Computed values

compound & symmetry & case & measured & theory & result \\
\hline
LiFeCoGe & F$\bar{4}$3m & - & - & r2SCAN & formation energy -0.16 eV per atom \\
Na$_2$CaSb$_2$ & P4$_2$/mnm & - & - & PBE & density 3.61 g/cm³; energy above competing phases 60 meV/atom; cohesive energy 2.44 eV/atom; states at Fermi level 0.12 per eV per atom \\
Sr2ZrTiO6 & I4/m & - & - & r2SCAN & formation energy -3.51 eV per atom \\
CrMn & Fd$\bar{3}$m & - & - & r2SCAN & density 6.27 g/cm³; energy above competing phases 48 meV/atom; cohesive energy 3.31 eV/atom; states at Fermi level 0.62 per eV per atom \\
BiAs$_2$Te$_3$I$_3$ & P31m & - & - & G₀W₀@r2SCAN (with r2SCAN's spin-orbit coupling added) & calculated least direct gap by G0W0 with spin-orbit coupling 1.29 eV; calculated excess of the least direct gap over the band gap by G0W0 with spin-orbit coupling 0.06 eV \\
VP$_2$O$_7$ & P2$_1$ & - & - & r2SCAN+rVV10 & calculated band gap 0.60 eV \\
TiBeC & P4/nmm & - & - & r2SCAN & density 4.42 g/cm³; energy above competing phases 247 meV/atom; cohesive energy 5.80 eV/atom; states at Fermi level 0.23 per eV per atom \\
Mg(ClO$_4$)$_2$·4H$_2$O & C2/m & - & - & G₀W₀@r2SCAN & least direct gap by G0W0 from r2SCAN 9.83 eV; excess of the least direct gap over the band gap by G0W0 from r2SCAN 0.05 eV \\
Cs$_3$MnO$_3$ & P$\bar{1}$ & - & - & r2SCAN & volume 23.6 Å³ per atom \\
cadmium sulfate & I-4 & - & CdSO4 (Pmn21): volume 12.12 Å³/atom (diffraction) & r2SCAN & volume 14.6 Å³ per atom \\
Y$_2$Te$_3$ & P4$_2$/nmc & - & - & r2SCAN & formation energy -1.63 eV per atom \\
Fe$_3$CrO$_6$ & Pc & - & - & r2SCAN+U & net magnetic moment 0.00 μB per atom \\
SrCaSi & Pnma & gap: HSE06, wavelength: 589, thickness: 500 & - & r2SCAN & calculated Kane energy of the transition across the least direct gap 2.03 eV \\
EuHO & P4/nmm & U: 5, valence: 3 & - & r2SCAN+U, with Eu³⁺ and U = 5 eV & position of the highest filled 4f level by r2SCAN+U -5.2 eV; position of the lowest empty 4f level by r2SCAN+U 0.7 eV \\
SmMnB$_2$ & Pnma & spin-paired calculation & - & r2SCAN & density 7.85 g/cm³ \\
K$_2$Mn$_4$As$_3$F & I$\bar{4}$m2 & transition: Curie & - & r2SCAN linear response & Curie-Weiss temperature by linear response -2550 K \\